[r2SCAN+D3(BJ)] Hg2ZnO3 (Cmc21, no. 36), (100) surface plane, 5.3-Å-thick slab: theoretical bandgap energy = 1.80 eV
[HLE16] Ag2MnCr2S6 (C2/m, no. 12), (010) surface plane, 10.2-Å-thick slab: electron affinity = 6.44 eV
[HISS] MnNiAl2 (P4/mmm, no. 123): average DOS within approximately ±0.4 eV of the Fermi level = 0.260 states/eV per atom, spin polarization near EF = -6.68 %, largest on-site spin moment = 3.568 Bohr magnetons
[r²SCAN] Sc8GeAs5 (I-4), Sb substituting for As (site 1 of 2), 1 in 10: ΔE_sub = 1.06 eV
[TM] PdIn (P213), (001) surface, 10.4 Å film: electron work function = 4.34 eV
[BEEF-vdW] In5P3As2 (R-3m), (11-20) surface, 3.9 Å film: electron work function = 4.88 eV
[HSE06] Ga6N2P3As (P3m1), Si substituting for As, 1 in 4 (remark: doubtful): total spin moment per cell = 0.499 Bohr magnetons, largest on-site spin moment = 0.093 Bohr magnetons
[r²SCAN] K2NaFeO3 (Cmme, no. 67), nitrogen dopant on an oxygen site (NO) (next to 1 Fe), 1 out of 12: theoretical HOMO-LUMO gap = 0.664 eV
[TASK] Cd4ZnS5, film, in (010) orientation,, thickness ≈ 10 Å, indexed as {110} in the underlying cubic cell, Te substituted for the outermost S: electron affinity = 2.86 eV
[r²SCAN] PdAuAl4 (P4/mmm, no. 123), (101) surface plane, 3.4-Å-thick slab: surface energy per unit area = 1.04 J/m²
[HSE06] rock-salt GaTe, gold dopant on a gallium site (AuGa), 1 out of 16: average DOS within approximately ±0.4 eV of the Fermi level = 0.327 states/eV per atom
[r²SCAN] CuFeSb (P4/nmm, no. 129): a = 3.873 Å, c-axis length = 6.379 Å, density = 8.372 g/cm³, mean nearest-neighbour distance = 2.641 Å, closest atom–atom distance = 2.623 Å [lab value: a = 3.912, c = 6.262 Å (polycrystal, 300 K, structure refinement)]